compound & space group & method & result & lab value \\
\hline
elpasolite Cs2LiYCl6 & Fm-3m & r²SCAN+rVV10 shifted to the HSE06 gap & photon energy hν at the 10 per micron onset of direct absorption 6.66 eV; α_dir(589 nm) 0.00 per μm; ideal solar cell efficiency for a 0.5 μm thick absorber with direct absorption only 0.0 % & - \\
Co2NdAs2 & I4/mmm, tetragonal & r²SCAN & net magnetisation without the 4f contribution 1.86 μB per formula unit; magnetization excluding 4f moments 0.26 T; spin polarization P at E_F (%, excl. 4f moments) 2 & - \\
ZnBeTe2 & Pna21 & r²SCAN+rVV10 & energy separation between the two highest valence bands 0.00 eV & - \\
LaCu11Ga & C2/m & r²SCAN & absolute value of eQV_zz/h at the gallium nucleus 19.5 MHz; highest NQR transition frequency for Ga 10.4 MHz & - \\
AgTcF5 & C2/c & r²SCAN & ⟨μ_spin(Tc)⟩ including induced moments 3 μB & - \\
NaAlSeS & I212121 & r²SCAN & m_e* 0.28 m_0 & - \\
Li2PtO6H6 & P2_1/c, monoclinic & r²SCAN & nearest-neighbour O–H distance 0.97 Å; nearest-neighbour Li–O distance 1.91 Å; nearest-neighbour Pt–O distance 2.01 Å & - \\
NpI2F & R3m, rhombohedral & r²SCAN+rVV10 shifted to the HSE06 gap & long-wavelength index of refraction 2.10; electronic contribution to the dielectric constant 4.43; refractive index at 589 nm 2.18; birefringence in the long-wavelength limit 0.040; Δn at 589 nm 0.035; ν_d 15 & - \\
ZrSc2MnS6 & R3, rhombohedral & r²SCAN + SOC & MAE per unit volume 0.017 MJ/m³; magnetocrystalline anisotropy energy 0.022 meV per magnetic atom & - \\
La4Sb3As & Cmmm & r²SCAN+rVV10 & Im ε_inter at ħω = 0.5 eV 7.2; Im ε_inter at ħω = 0.75 eV 12; Im ε_inter at ħω = 1 eV 11; Im ε_inter at ħω = 1.25 eV 11; Im ε_inter at ħω = 1.5 eV 11; Im ε_inter at ħω = 2 eV 8.4 & - \\
CuGdCaSe2S & Cmcm, orthorhombic & r²SCAN & Weiss temperature -1.7 K & - \\
Mg3K4Cl10 & I4/mmm, tetragonal & r²SCAN+rVV10 shifted to the HSE06 gap & long-wavelength index of refraction 1.65; electronic contribution to the dielectric constant 2.71; refractive index at 589 nm 1.66; birefringence in the long-wavelength limit 0.000; Δn at 589 nm 0.000; ν_d 51 & - \\
In4AuPtSr2 & Amm2, orthorhombic & r²SCAN & worst-axis resistivity scaling figure of merit ρ_0 × λ 23.5 ×10⁻¹⁶ Ω m² & - \\
Ba3Au4Sn4 & Immm & r²SCAN & worst-axis resistivity scaling figure of merit ρ_0 × λ 60.1 ×10⁻¹⁶ Ω m² & - \\
TbSm2Cs3Se6 & C2/m, monoclinic & r²SCAN+rVV10 & E_form -2.04 eV per atom & - \\
Cu6Y2La & P6/mmm, hexagonal & r²SCAN & EFG V_zz (Cu) 5.86 ×10²¹ V/m²; copper electric field gradient (EFG) asymmetry parameter 0.41; absolute value of eQV_zz/h at the copper nucleus 31.2 MHz; highest NQR transition frequency for Cu 16.0 MHz & - \\
Ca3Si5 & Fdd2, orthorhombic & r²SCAN & Im ε_inter at ħω = 0.5 eV 34; Im ε_inter at ħω = 0.75 eV 28; Im ε_inter at ħω = 1 eV 23; Im ε_inter at ħω = 1.25 eV 16; Im ε_inter at ħω = 1.5 eV 19; Im ε_inter at ħω = 2 eV 15 & - \\
Al3Ru4Mo & P4/mmm, tetragonal & r²SCAN & 11 component of the elastic stiffness tensor in Voigt notation 416 GPa; 12 component of the elastic stiffness tensor in Voigt notation 161 GPa; 13 component of the elastic stiffness tensor in Voigt notation 156 GPa; 33 component of the elastic stiffness tensor in Voigt notation 426 GPa; 44 component of the elastic stiffness tensor in Voigt notation 114 GPa; 66 component of the elastic stiffness tensor in Voigt notation 137 GPa & - \\
W2CrAlO8 & P2/c, monoclinic & r²SCAN+U & splitting between the top valence band and the next same-spin band 0.01 eV & - \\
Ca3Pd8Cu & R3m & r²SCAN & width of the hyperbolic region 0.00 eV; mean interband ε″ (800–2500 nm) 41 & - \\
RbTl2VBr6 & R-3 & r²SCAN+U+rVV10 & net magnetization 0.068 T & - \\
InNaSi2O6 clinopyroxene & - & r²SCAN & hydrostatic pressure coefficient of the energy gap 63.1 meV/GPa; calculated dE_g/d ln V -6.77 eV; calculated volume deformation potential of the minimum direct band gap -8.00 eV; bulk modulus B 107 GPa & bulk modulus 109 GPa (single crystal, single-crystal X-ray diffraction in a diamond anvil cell to 7.83 GPa) \\
AlBiTeO6 & P-31c, trigonal & HSE & calculated smallest valence-to-conduction band separation at the same k-point 4.00 eV; calculated fundamental gap including spin–orbit effects 3.28 eV; calculated min. direct gap (incl. SOC) 3.50 eV & - \\
CaZn3(CO3)4 & R32 & HSE & calculated electronic band gap 6.00 eV & - \\
FeSnF6·6H2O & R-3 & r²SCAN+U+rVV10 & size of the spin moment per iron atom with spin-orbit interaction included 3.52 μB; net spin magnetic moment including spin–orbit interaction 4.00 μB per formula unit & - \\
NaGaC2O6 & R-3, rhombohedral & r²SCAN & distance to the convex hull 0.0 meV per atom; E_coh 5.39 eV per atom; density 3.51 g/cc & - \\
Bi2TeSe2 & Immm & r²SCAN+rVV10 & energy separation between the two highest valence bands 0.79 eV & - \\
PdZrHf2 & P4/mmm, tetragonal & r²SCAN & width of the hyperbolic region 0.00 eV; mean interband ε″ (800–2500 nm) 47 & - \\
Zn3PtRh2Zr3 & P-62m, hexagonal & r²SCAN & Re(ε) at 633 nm 3.1; imaginary permittivity ε″ at 633 nm 21 & - \\
YScO4 & Cm, monoclinic & r²SCAN & 46 component of the elastic stiffness tensor in Voigt notation 10.9 GPa & - \\
ordered Ba0.3Sr0.7 & Amm2, orthorhombic & r²SCAN & n(Ba 5p) per atom summed over filled states 6.0; barium 5p band centre (filled states only, Fermi level at zero) -14.57 eV & - \\
Li6FeN4 & P42/nmc & r²SCAN & ratio of bulk modulus to shear modulus 1.18; longitudinal elastic wave velocity (v_l) 8.67 km/s; transverse wave speed c_T 5.47 km/s; average acoustic velocity 6.02 km/s; Debye temperature θ_D 861 K; κ_L,min 2.5 W m⁻¹ K⁻¹ & - \\